Within DFT (PBE), tetragonal Bi2RuScO6 (No. 123) (external pressure of 8 GPa) is found to have a lattice constant a of 3.950 angstrom, a c-axis lattice parameter of 7.986 angstrom, a mass per unit volume of 8.794 g/cc, a mean nearest-neighbour (NN) spacing of 2.126 angstrom and a Sc-site bond length averaged over the 6 nearest neighbours of 1.997 angstrom.
When BaPd2P2 (CeMg2Si2 type, P4/mmm) at ambient pressure is measured, a = 4.256, c = 5.647 Å (powder). Within DFT (PBE), tetragonal BaPd2P2 (No. 123) (external pressure of 1 GPa) is found to have a lattice constant a of 4.284 angstrom, a c-axis lattice parameter of 5.644 angstrom, a mass per unit volume of 6.607 g/cc, a mean nearest-neighbour (NN) spacing of 2.633 angstrom, a min. P–1NN distance of 2.407 angstrom and a longest center-to-vertex distance in the P coordination polyhedron of 2.457 angstrom.
trigonal Nb2S2SeTe (No. 156) (P3m1 ordered phase, 31% dissimilar pairs) was studied in PBE+D3(BJ), where its lattice constant a equals 3.404 angstrom, its c-axis lattice parameter equals 12.48 angstrom, its mass per unit volume equals 6.049 g/cc and its mean nearest-neighbour (NN) spacing equals 2.538 angstrom.
orthorhombic P2Te3 (No. 62) was studied in PBE+D3(BJ), where its lattice constant a equals 10.29 angstrom, its unit cell dimension b equals 3.838 angstrom, its c-axis lattice parameter equals 12.94 angstrom, its mass per unit volume equals 5.783 g/cc, its mean nearest-neighbour (NN) spacing equals 2.564 angstrom and its min. Te–1NN distance equals 2.544 angstrom.
tetragonal Sr2HfMnO6 (No. 123) (external pressure of 20 GPa) was studied in DFT (PBEsol) (remark: not the ground state), where its lattice constant a equals 3.865 angstrom, its c-axis lattice parameter equals 7.567 angstrom, its mass per unit volume equals 7.413 g/cc, its mean nearest-neighbour (NN) spacing equals 2.027 angstrom, its min. Mn–1NN distance equals 1.784 angstrom and its longest center-to-vertex distance in the Mn coordination polyhedron equals 1.933 angstrom.
Within DFT (PBE), rhombohedral InGaAsSb (No. 160) ((0001) biaxial strain, ε = +2.4%) is found to have a lattice constant a of 4.490 angstrom, a c-axis lattice parameter of 21.39 angstrom, a mass per unit volume of 5.085 g/cc, a mean nearest-neighbour (NN) spacing of 2.680 angstrom, a min. Sb–1NN distance of 2.690 angstrom and a longest center-to-vertex distance in the Sb coordination polyhedron of 2.810 angstrom.
Experiment gives CuInO2 (R-3m) a = 3.29, c = 17.39 Å (3-layer polytype, powder). 3R-copper indium oxide was studied in DFT (PBEsol), where its lattice constant a equals 3.309 angstrom, its c-axis lattice parameter equals 17.26 angstrom, its mass per unit volume equals 6.404 g/cc and its mean nearest-neighbour (NN) spacing equals 1.910 angstrom.
Within DFT (PBE), monoclinic WMo2Ni2 (No. 12) (+1% uniaxial strain parallel to [100]) is found to have a lattice constant a of 8.893 angstrom, a unit cell dimension b of 2.629 angstrom, a c-axis lattice parameter of 6.680 angstrom, a mass per unit volume of 11.70 g/cc, a mean nearest-neighbour (NN) spacing of 2.614 angstrom and a min. Mo–1NN distance of 2.610 angstrom.
CrWO5 (P4/n) was studied in PBE+U, where its lattice constant a equals 6.985 angstrom and its c-axis lattice parameter equals 3.729 angstrom.
Within DFT (PBE), InGa4P5 (Imm2) (+4.5% uniaxial strain along [100]) is found to have a lattice constant a of 4.129 angstrom, a unit cell dimension b of 19.78 angstrom, a c-axis lattice parameter of 5.486 angstrom, a mass per unit volume of 4.067 g/cc, a mean nearest-neighbour (NN) spacing of 2.403 angstrom and a min. P–1NN distance of 2.382 angstrom.
When BeO (P42/mnm) is measured, a = 4.75, c = 2.74 Å (β) and the density is 2.69 g/cm³ (β, tetragonal, theoretical density, high-temperature phase). β-beryllium oxide was studied in DFT (PBE), where its lattice constant a equals 4.642 angstrom, its c-axis lattice parameter equals 2.701 angstrom, its mass per unit volume equals 2.854 g/cc, its mean nearest-neighbour (NN) spacing equals 1.627 angstrom and its shortest Be–X distance (X any atom) equals 1.627 angstrom.
Within DFT (PBEsol), orthorhombic Sn5S2Se2Te (No. 44) is found to have a lattice constant a of 4.190 angstrom, a unit cell dimension b of 5.962 angstrom, a c-axis lattice parameter of 20.99 angstrom, a mass per unit volume of 5.974 g/cc, a mean nearest-neighbour (NN) spacing of 2.899 angstrom and a min. Sn–1NN distance of 2.852 angstrom.
hexagonal In2GaAs3 (No. 186) ((0001) biaxial strain, ε = +0.5%) was studied in DFT (PBE), where its lattice constant a equals 4.285 angstrom, its c-axis lattice parameter equals 21.07 angstrom, its mass per unit volume equals 5.196 g/cc, its mean nearest-neighbour (NN) spacing equals 2.592 angstrom, its min. As–1NN distance equals 2.506 angstrom and its longest center-to-vertex distance in the As coordination polyhedron equals 2.689 angstrom.
tetragonal Cs6CoZnCl10 (No. 121) (-2.4% uniaxial strain parallel to [110]) was studied in DFT (PBEsol), where its lattice constant a equals 9.018 angstrom, its c-axis lattice parameter equals 14.46 angstrom, its mass per unit volume equals 3.605 g/cc, its mean nearest-neighbour (NN) spacing equals 2.759 angstrom, its min. Cl–1NN distance equals 2.219 angstrom and its longest center-to-vertex distance in the Cl coordination polyhedron equals 3.616 angstrom.
Measurements on unstrained MgF2 (sellaite, P42/mnm) find a density of 3.148 g/cm³. Measurements on unstrained MgF2 (tetragonal, P42/mnm) find a = 4.623, c = 3.052 Å (298 K). rutile MgF2 (P42/mnm) (-1.6% biaxial strain in the (001) plane) was studied in DFT (PBE), where its lattice constant a equals 4.609 angstrom, its c-axis lattice parameter equals 3.116 angstrom, its mass per unit volume equals 3.125 g/cc, its mean nearest-neighbour (NN) spacing equals 1.979 angstrom, its min. Mg–1NN distance equals 1.979 angstrom and its longest center-to-vertex distance in the Mg coordination polyhedron equals 2.017 angstrom.
orthorhombic RuCo2PtAl4 (No. 65) ((001) biaxial strain, ε = -1%) was studied in DFT (PBEsol), where its lattice constant a equals 5.724 angstrom, its unit cell dimension b equals 11.39 angstrom, its c-axis lattice parameter equals 3.029 angstrom, its mass per unit volume equals 8.776 g/cc, its mean nearest-neighbour (NN) spacing equals 2.502 angstrom and its min. Ru–1NN distance equals 2.542 angstrom.
hexagonal zinc germanium nitride (No. 187) was studied in PBE+D3(BJ), where its lattice constant a equals 3.254 angstrom, its c-axis lattice parameter equals 5.638 angstrom, its mass per unit volume equals 5.332 g/cc, its mean nearest-neighbour (NN) spacing equals 1.879 angstrom, its min. N–1NN distance equals 1.879 angstrom and its longest center-to-vertex distance in the N coordination polyhedron equals 1.879 angstrom.
orthorhombic CdMgSSe (No. 25) was studied in r2SCAN meta-GGA, where its lattice constant a equals 4.175 angstrom, its unit cell dimension b equals 4.194 angstrom, its c-axis lattice parameter equals 5.871 angstrom, its mass per unit volume equals 4.003 g/cc and its mean nearest-neighbour (NN) spacing equals 2.515 angstrom.
Hf3TiO8 (I-42m) (-1.2% uniaxial strain along [110]) was studied in r2SCAN meta-GGA, where its lattice constant a equals 4.998 angstrom, its c-axis lattice parameter equals 10.36 angstrom, its mass per unit volume equals 9.134 g/cc, its mean nearest-neighbour (NN) spacing equals 1.969 angstrom, its min. O–1NN distance equals 1.846 angstrom and its longest center-to-vertex distance in the O coordination polyhedron equals 2.222 angstrom.
Within PBE+D3(BJ), monoclinic HgPBr (No. 8) is found to have a lattice constant a of 7.627 angstrom, a unit cell dimension b of 4.381 angstrom, a c-axis lattice parameter of 5.739 angstrom, a mass per unit volume of 6.040 g/cc, a mean nearest-neighbour (NN) spacing of 2.387 angstrom and a conventional unit cell angle β of 116.7 °.
Within DFT (PBEsol), orthorhombic SrSc2HfO6 (No. 44) (external pressure of 8 GPa) is found to have a lattice constant a of 5.641 angstrom, a unit cell dimension b of 7.766 angstrom, a c-axis lattice parameter of 5.428 angstrom, a mass per unit volume of 6.313 g/cc, a mean nearest-neighbour (NN) spacing of 2.039 angstrom and a min. Sc–1NN distance of 1.974 angstrom.
Within r2SCAN meta-GGA, monoclinic Hf3W3C5 (No. 8) ((001) biaxial strain, ε = +1.5%) is found to have a lattice constant a of 5.557 angstrom, a unit cell dimension b of 9.609 angstrom, a c-axis lattice parameter of 5.459 angstrom, a mass per unit volume of 13.91 g/cc, a mean nearest-neighbour (NN) spacing of 2.127 angstrom and a min. W–1NN distance of 2.061 angstrom.
Within DFT (PBEsol), Ge2SnSiO8 (Pm) (+1% biaxial strain in the (001) plane) is found to have a lattice constant a of 4.491 angstrom, a unit cell dimension b of 2.955 angstrom, a c-axis lattice parameter of 8.861 angstrom, a mass per unit volume of 5.933 g/cc, a mean nearest-neighbour (NN) spacing of 1.876 angstrom and a min. Ge–1NN distance of 1.904 angstrom.
Within PBE+D3(BJ), trigonal Sb2STe2 (No. 156) is found to have a lattice constant a of 4.143 angstrom, a c-axis lattice parameter of 28.73 angstrom, a mass per unit volume of 6.192 g/cc, a mean nearest-neighbour (NN) spacing of 2.918 angstrom, a min. Te–1NN distance of 2.964 angstrom and a longest center-to-vertex distance in the Te coordination polyhedron of 3.162 angstrom.
Within DFT (PBE), a sheet of WMoS4 (uniaxially strained in-plane by +0.75%, normal to a shortest lattice vector) is found to have a lattice constant a of 3.184 angstrom, a unit cell dimension b of 5.569 angstrom, a mean nearest-neighbour (NN) spacing of 2.418 angstrom, a thickness between the outermost atoms of 3.127 angstrom, a min. S–1NN distance of 2.416 angstrom and a longest center-to-vertex distance in the S coordination polyhedron of 2.430 angstrom.
orthorhombic CaBiI (No. 69) (external pressure of 4 GPa) was studied in DFT (PBE), where its lattice constant a equals 6.741 angstrom, its unit cell dimension b equals 9.525 angstrom, its c-axis lattice parameter equals 11.51 angstrom, its mass per unit volume equals 6.760 g/cc, its mean nearest-neighbour (NN) spacing equals 3.095 angstrom and its min. Bi–1NN distance equals 3.103 angstrom.
orthorhombic SnGeTe2 (No. 31) ((010) biaxial strain, ε = -0.8%) was studied in rVV10, where its lattice constant a equals 4.361 angstrom, its unit cell dimension b equals 12.29 angstrom, its c-axis lattice parameter equals 4.715 angstrom, its mass per unit volume equals 5.866 g/cc, its mean nearest-neighbour (NN) spacing equals 2.917 angstrom and its min. Te–1NN distance equals 2.810 angstrom.
Within r2SCAN meta-GGA, monoclinic Si8C5Ge3 (No. 6) is found to have a lattice constant a of 6.527 angstrom, a unit cell dimension b of 2.977 angstrom, a c-axis lattice parameter of 11.25 angstrom, a mass per unit volume of 3.881 g/cc, a mean nearest-neighbour (NN) spacing of 1.911 angstrom and a conventional unit cell angle β of 100.5 °.
In the lab, unstrained GaN (P63mc) shows a = 3.19 Å (300 K). In the lab, unstrained GaN (hexagonal, P63mc) shows a density of 6.1 g/cm³ (293 K). Within DFT (PBE), hexagonal gallium nitride ((0001) biaxial strain, ε = +2%) is found to have a lattice constant a of 3.283 angstrom, a c-axis lattice parameter of 5.197 angstrom, a mass per unit volume of 5.734 g/cc, a mean nearest-neighbour (NN) spacing of 1.980 angstrom, a min. Ga–1NN distance of 1.980 angstrom and a longest center-to-vertex distance in the Ga coordination polyhedron of 1.994 angstrom.
Within r2SCAN meta-GGA, monoclinic TiTaVSi6 (No. 3) (+3% uniaxial strain parallel to [010]) is found to have a lattice constant a of 4.645 angstrom, a unit cell dimension b of 6.673 angstrom, a c-axis lattice parameter of 4.670 angstrom, a mass per unit volume of 5.921 g/cc, a mean nearest-neighbour (NN) spacing of 2.566 angstrom and a min. Ta–1NN distance of 2.636 angstrom.
Experiment gives TiAu2 (I4/mmm) a = 3.419, c = 8.514 Å (C11b). Within DFT (PBEsol), tetragonal TiAu2 (No. 139) is found to have a lattice constant a of 3.413 angstrom, a c-axis lattice parameter of 8.457 angstrom, a mass per unit volume of 14.89 g/cc and a mean nearest-neighbour (NN) spacing of 2.788 angstrom.
orthorhombic W2MoS9 (No. 65) (external pressure of 3 GPa) was studied in DFT (PBE), where its lattice constant a equals 8.985 angstrom, its unit cell dimension b equals 15.55 angstrom, its c-axis lattice parameter equals 4.622 angstrom, its mass per unit volume equals 3.867 g/cc, its mean nearest-neighbour (NN) spacing equals 2.319 angstrom and its min. S–1NN distance equals 2.311 angstrom.